double perovskite Ca₂AlNbO₆ was studied in r²SCAN, where its E_form equals -3.29 eV/atom.
Pb(OH)₂ (lead hydroxide) (space group #15) was studied in r2SCAN+rVV10, where its E_form equals -1.14 eV/atom. As measured, Pb(OH)2 (phase not stated) has a formation enthalpy of -514.5 kJ/mol (298.15 K).
Within r2SCAN+rVV10, La3ScBi2Sb3 (space group P63/mcm) is found to have an E_form of -1.21 eV/atom.
Within r²SCAN, Sr3RhSi (space group Amm2) is found to have an E_form of -0.41 eV/atom.
ScRh₃B₂ (space group #166) was studied in r²SCAN, where its E_form equals -0.71 eV/atom.
NaMo2P4H (space group P21/m) was studied in r2SCAN+rVV10, where its E_form equals -0.44 eV/atom.
ZrO₂ (zirconia) (space group #62) was studied in r²SCAN, where its E_form equals -3.71 eV/atom. As measured, ZrO2 (monoclinic, P21/c) has a formation enthalpy of -1100.6 kJ/mol (298 K).
Within r2SCAN+rVV10, Ga₂Se₂S (space group #44) is found to have an E_form of -0.73 eV/atom.
LiCoO₂ (lithium cobalt oxide) (space group #186) (no spin) was studied in r2SCAN+U, where its E_form equals -1.64 eV/atom. In the lab, LiCoO2 (R-3m) shows a formation enthalpy of -678.1 kJ/mol (powder, 298 K, high-temperature oxide melt drop solution calorimetry).
YHO (yttrium hydride oxide) (space group #62) was studied in r2SCAN+D4, where its E_form equals -2.54 eV/atom.
PaPtP (space group #109) was studied in r²SCAN, where its E_form equals -1.23 eV/atom.
Within GGA-PBE, CuScTe₂ (space group #186) is found to have an E_form of -0.75 eV/atom.